Calculated properties

orthorhombic ZnGeN2 (space group Pna21), +1.5% biaxial strain in the (001) plane / DFT (LDA) / m_h* (harmonic average over directions): 0.443 mₑ / strain energy: 6.373 meV atom⁻¹ / average in-plane normal stress (+ tensile, − compressive): 5.949 GPa
ScAlN2 (space group R-3m) / DFT-PBE / V/N: 10 Å^3/atom
trigonal Se / DFT (LDA) / calculated smallest direct gap: 0.421 eV; vs expt.: smallest direct gap 1.95 eV (at an unstated temperature)
ordered Al0.75Ga0.25P (space group Cm) / HSE06@PBE / calculated smallest direct gap: 2.478 eV
B1 CdO / HSEsol / calculated band gap: 0.7 eV; vs expt.: optical gap 2.1 eV (mostly optical values, may exceed electronic gap)
Mn6IrPd (space group P-6m2), -0.8% [0001] uniaxial strain / PET-OMAD-S (machine-learned potential) / V/N: 11 Å^3/atom
L12 Pd3Sn (space group Pm-3m), +1% [111] uniaxial strain / rev-vdW-DF2 / lowest Γ-point phonon frequency excluding acoustic modes (imaginary reported as negative): 103.2 1/cm
Sn3HfF10 (space group Pmmm) / DFT-PBE / electron effective mass m*: 0.43 mₑ
TaNb3N4 (space group P-6m2), +1.5% biaxial strain in the (10-10) plane / DFT-PBEsol / V/N: 11 Å^3/atom
Co5Al2Cu (space group P3m1) / PET-OMat-S (machine-learned potential) / lowest Γ-point phonon frequency excluding acoustic modes (imaginary reported as negative): 64.16 1/cm
VSe2O6 (space group P21/c) / PBE+U / a-axis lattice constant: 5.258 Å / lattice constant b: 7.113 Å / c-axis length: 9.242 Å / conventional-cell β: 124.1 °
SnRuSe4 (space group Cmmm) / DFT (LDA) / electronic density of states near the Fermi level (within about 0.4 eV): 0.888 states/eV per atom
PdNi3Si4 (space group Pmc2_1) / DFT-PBE / density: 6.325 g/cm³ / average nearest-neighbor distance: 2.318 Å / a-axis lattice constant: 3.366 Å / lattice constant b: 11.55 Å / c-axis length: 5.330 Å / mean distance between the palladium site and the 10 closest atoms: 2.594 Å
ScCu2InO4 (space group P-3m1), (0001)-plane biaxial strain: +2%, cell clamped out of plane / DFT-r2SCAN (remark: without LO-TO splitting) / ω_max(Γ): 710 1/cm
ordered W0.5Mo0.5 (space group Cmmm), biaxially strained by -1% in the (100) plane / PET-OMat-S (machine-learned potential) (remark: without LO-TO splitting) / ω_max(Γ): 251 1/cm
CdI2-type PtO2 / DFT-HSE06 / calculated smallest direct gap: 3.539 eV